crystal, space group, case, method, result, lab value
Al6Co5Cr, #65, -, r2SCAN, site-resolved magnetic moment (Cr) 2.80 μ_B, -
ordered Sr0.75Ca0.25Sn3, #123, -, r2SCAN, modulus of rigidity (G) 26.8 GPa; Young's modulus E 67.4 GPa; transverse contraction ratio 0.26; density ρ 6.41 g/cc; bulk modulus 46.3 GPa; universal anisotropic index 0.10, -
Sn6Pd6Ca5, #229, -, r2SCAN, DOS(E_F) (with SOC) 0.33 per eV per atom, -
Pd2Ir2La3Ge4, #71, -, r2SCAN, lightness in the CIE L*a*b* color space 70; color coordinate a* 3; colour coordinate b* 0.00; C*_ab 3, -
CoCrVSi, #216, -, r2SCAN, mean atomic volume 11.2 Å³/atom, -
Au3Ge4, #12, -, r2SCAN, modulus of rigidity (G) 21.3 GPa; Young's modulus E 59.4 GPa; transverse contraction ratio 0.39; density ρ 10.4 g/cc; bulk modulus 91.0 GPa; universal anisotropic index 0.62, -
Zn5Au4Cu2, #10, -, r2SCAN, DOS(E_F) (with SOC) 0.27 per eV per atom, -
Rb3Mn2Se4, C2/c, -, r²SCAN+rVV10, orbital-resolved DOS at E_F for Mn 3d (eV⁻¹ per Mn atom) 0.37; orbital-resolved DOS at E_F for Se 4p (eV⁻¹ per Se atom) 0.46, -
AlMo4V5, #123, -, r2SCAN, 400–700 nm absorption cross section per volume of a sphere in water in the small-particle limit 11 μm²/μm³; 700–1350 nm absorption cross section per volume of a sphere in water in the small-particle limit 3.4 μm²/μm³, -
Pt4Ni7, #2, -, r2SCAN, "unsigned on-site spin magnetic moment (Pt, w/ SOC) 0.34 μ_B; total spin moment (SOC included) 6.95 μB per formula unit", -
URb2O2Cl4, #12, -, r²SCAN+rVV10 shifted to the HSE06 gap, photon energy at which the direct absorption coefficient reaches 1 μm⁻¹ 4.21 eV; calculated E_onset − E_g 0.16 eV; photon energy at which the direct absorption coefficient reaches 10 μm⁻¹ 4.34 eV; absorption coefficient at 589 nm from direct transitions 0.00 per μm; η_max of an ideal 0.5 μm thick solar cell (direct transitions only) 0.0 %, -
Ga4CuIr3Sr2, #115, -, r2SCAN, ε_2^inter(0.5 eV) 65; ε_2^inter(0.75 eV) 55; ε_2^inter(1 eV) 44; ε_2^inter(1.25 eV) 28; ε_2^inter(1.5 eV) 24; ε_2^inter(2 eV) 17, -
ThYbSi2O7, #5, -, r2SCAN, ΔE_hull 49 meV/atom; cohesive energy (E_coh) 6.77 eV/atom; density ρ 6.24 g/cc; formation energy per atom including spin-orbit coupling -3.383 eV/atom, -
rock-salt PbTe, Fm-3m, -, r²SCAN+rVV10, ratio of bulk to shear moduli (K/G) 1.62; longitudinal wave speed c_L 3.16 km s⁻¹; shear sound velocity 1.84 km s⁻¹; average sound speed v_avg 2.04 km s⁻¹; Debye temperature 187 K; minimum lattice thermal conductivity κ_min 0.36 W/(m·K), "longitudinal speed of sound = 2807 m/s, transverse speed of sound = 1610 m/s (rock-salt, ultrasonic), mean speed of sound = 1.924 km/s (ultrasonic pulse echo), Debye temperature = 130 K (calorimetric, average over 20-260 K)"
VMn2Ir, Fm-3m, 193Ir Mössbauer spectrum, r2SCAN, iridium isomer shift referenced to metallic iridium 0.82 mm/s; quadrupolar splitting for Ir 0.00 mm/s, -
GaSiAsS, P3m1, -, r²SCAN+rVV10, electric field gradient V_zz at Ga -8.48 ×10²¹ V/m²; asymmetry parameter of the electric field gradient at Ga 0.00; abs(C_Q) for Ga 35.1 MHz; highest pure quadrupole resonance frequency of gallium 17.5 MHz; electric field gradient V_zz at Si -1.87 ×10²¹ V/m²; asymmetry parameter of the electric field gradient at Si 0.00, -